Computed values

Formula	Space group	System	Functional	Calculated bandgap [eV]	measured
TiNbSe4	No. 12	-	r²SCAN-L	0.00	-
(100) Hf4TiC5 surface	No. 87	film thickness 7.2 Å	r²SCAN	0.00	-
Ge3SiC	No. 8	-	r²SCAN	0.00	-
Sc3PtGa2Al3	No. 189	-	HSE	0.00	-
(100) Ba2IrO4 surface	No. 139	film thickness 10.0 Å	HSE03	0.00	Ba2IrO4 (I4/mmm): band gap 0.11 eV (film, 295 K, optical absorption edge)
LaAlGe2	-	(001) film, about 7 Å thick (on the ordered crystal's own axes), with Cu for the outermost Al	vdW-DF-C09	0.00	-
(010) Al5P3As2 surface	No. 8	film thickness 5.9 Å	mBEEF	0.75	-
MgNi2Ga	-	thin (110)-oriented layer, thickness of about 8 Å, with substitution of the outermost Ga by Sn	HSE	0.00	-